Computed values

formula	symmetry	system	method	remark	result	observed
AgYSe2	P3m1	-	PBE	-	C13 31.07 GPa; C33 63.68 GPa; C44 15.16 GPa	-
O6ReW	#51	-	LDA	doubtful: it includes the strain energy of another functional's geometry	formation energy -2.13 eV/atom	-
FeMnPdPt	#99	-	PBEsol	-	formation energy -0.09 eV/atom	-
Al6AsP4Sb	#6	-	PBEsol	-	hole effective mass mh* harmonically averaged over directions 0.308 m0	-
CoRh	#227	-	SevenNet-l3i5 (machine-learned potential)	-	volume per atom 12.6 Å3/atom	-
Mo2Se3S	-	sheet	PBEsol	-	average nearest-neighbor distance ⟨dNN⟩ 2.452 Å; distance between the outermost atomic planes 3.378 Å; unit-cell parameter a 3.234 Å; b-axis lattice constant 5.598 Å; mean Mo-site bond distance (CN = 6) 2.484 Å	-
CdClPSr	#25	-	RPBE	-	formation energy -0.96 eV/atom	-
nitratine (NNaO3)	#167	under biaxial strain of +1.5% in the (0001) plane, other dimensions fixed	HSE06@PBE	-	theoretical bandgap 5.20 eV	-
CFe3Ga	#221	spins antiparallel between neighbouring (111) planes	PBEsol	-	D(E) averaged from about 0.4 eV below to about 0.4 eV above EF 1.056 states/eV per atom; largest single-site spin moment (m_max) 1.112 μB; energy difference E − E(FM start) 32.42 meV per Fe atom	-
B2 AlNi	-	-	AM05	-	bulk elastic modulus 173 GPa	bulk modulus 158 GPa
1T-NbTe2	#164	+3% isotropic strain within the (0001) plane	PBE+D3(BJ)	-	relative change in the (0001) interplanar spacing -2.000 %	-
Al5As3PSb	#44	-1.2% isotropic strain within the (001) plane	GFN1-xTB (tight binding)	-	volume per atom 22.0 Å3/atom	-